crystal	space group	case	method	remark	result	experiment
Zr₃Cd	P4/mmm	-	r2SCAN+rVV10	-	net spin moment 0.00 μB/atom	-
Cs₂RbCaCl₅	P4/mmm	-	r2SCAN+rVV10, harmonic	-	r2SCAN-calculated lowest optical vibrational frequency at Γ (minus sign for imaginary modes) -19 cm-1; r2SCAN maximum zone-center phonon frequency without the nonanalytic correction 334 cm-1; lowest r2SCAN vibrational frequency among modes that double the unit cell (negative for an imaginary mode) -31 cm-1; softest unstable phonon frequency calculated with the r2SCAN functional (negative, or 0 if there is none) -31 cm-1; phonon cutoff frequency from r2SCAN 356 cm-1	-
Ba₂LaUO₆	P2₁/c	-	DFT (r2SCAN)	-	theoretical bandgap 1.82 eV	-
BaCuTiS3	Cmcm	-	DFT (r2SCAN)	the magnetic order is undecided	net spin moment 0.17 μB/atom	-
UMn₄B₄	Immm	-	DFT (r2SCAN)	-	formation energy from the elements -0.33 eV per atom	-
TlCuMnS2	Cccm	-	a test of r2SCAN's magnetic order (no splitting calculated)	-	average altermagnetic spin splitting (HSE06) 0.000 eV	-
strontium perchlorate	I-4	-	DFT (r2SCAN)	-	mass density 3.06 g/cm3; E_hull (compound itself excluded from the hull) 107 meV/atom; E_coh 3.16 eV per atom	Sr(ClO4)2 (phase not stated): density 2.973 g/cm³
CaHfIr₂	Fm-3m	-	DFT (PBE)	-	V/N 18.2 Å³/atom	-
elpasolite Rb₂KScF₆	-	-	DD-r2SCANH with spin-orbit coupling	-	theoretical bandgap 12.35 eV	-
Ni₂Ta₇C₄S₆	R-3m	-	r2SCAN+rVV10	-	V/N 14.1 Å³/atom	-
YOs₂	Fd-3m	-	DFT (r2SCAN)	-	G 29.6 GPa; tensile modulus 85 GPa	-
KPbSb	P6₃mc	-	DFT (r2SCAN)	-	formation energy from the elements -0.44 eV per atom	-
NaBaP	P63/mmc	-	HSEsol	-	theoretical minimum direct band gap 1.42 eV; mass density 3.84 g/cm3; E_hull (compound itself excluded from the hull) 60 meV/atom	-
RbTi2OTe2	P4/mmm	-	r2SCAN+rVV10	-	G 33 GPa; tensile modulus 80 GPa	-
VF3	I4132	-	r2SCAN+U	-	mass density 2.29 g/cm3; E_hull (compound itself excluded from the hull) 130 meV/atom	VF3 (R-3c): density 3.363 g/cm³ (292 K)
Li7AsF4	P4/mmm	-	hybrid DFT (HSE06)	-	theoretical bandgap 2.58 eV	-
silicon diiodide	P-1	-	rev-vdW-DF2	-	mass density 4.17 g/cm3; E_hull (compound itself excluded from the hull) 210 meV/atom	-
Na₅CoO₄F₂	P-1	-	DFT (r2SCAN)	-	net spin moment 0.00 μB/atom	-
YbCd₂Sb₂	P-3m1	-	DFT (r2SCAN)	-	net spin moment 0.00 μB/atom	-
KCuIO₅	C2/c	-	DFT (r2SCAN)	-	mass density 4.31 g/cm3; E_hull (compound itself excluded from the hull) 66 meV/atom; E_coh 3.28 eV per atom	-
chalcopyrite-type CuPN₂	-	-	derived from r2SCAN and from AFQMC on cohesion (with the RPA's size correction)	-	volume-normalised AFQMC cohesive energy 0.470 eV/Å³	-
Li₂SO₄·H₂O	P2₁	-	DFT (PBE)	-	net spin moment 0.00 μB/atom	-
TlCuSe	Pnma	-	DFT (r2SCAN)	-	mass density 8.11 g/cm3; E_hull (compound itself excluded from the hull) 12 meV/atom; E_coh 3.15 eV per atom	-
BiIrSe	P213	start: r²SCAN	G0W0@r2SCAN	-	min. Eg^dir (G0W0, r2SCAN start) 1.55 eV; r2SCAN-based G0W0 direct–fundamental gap difference 0.38 eV	-
RbUSe₂	R-3m	-	DFT (PBE)	-	V/N 31.6 Å³/atom	-
LiNbO3-type PbZnO₃	-	-	hybrid DFT (HSE06)	-	theoretical minimum direct band gap 1.18 eV	-
TiCo₂Si₂	I4/mmm	-	DFT (r2SCAN)	-	mass density 5.87 g/cm3; E_hull (compound itself excluded from the hull) 106 meV/atom; E_coh 5.24 eV per atom; total density of states (TDOS) at EF 0.49 per eV per atom	-
Si₃H₃OBr₇·H₂O	P1	spin-unpolarized	r2SCAN+D4	-	formation energy from the elements -0.89 eV per atom	-
RbVMoCl6	P3m1	-	r2SCAN+rVV10	-	highest magnetic moment on any atom 2.25 μ_B; saturation magnetisation μ_0M_s 0.00 T	-
RbMo₃As₃	P6₃/m	-	DFT (r2SCAN)	the magnetic order is undecided	net spin moment 0.07 μB/atom	-
LiSb(BO₃)₂	R-3	-	DFT (PBEsol)	-	net spin moment 0.00 μB/atom	-
cubic rubidium calcium fluoride	-	-	r2SCAN0	-	V/N 17.5 Å³/atom	volume 17.56 Å³/atom (diffraction)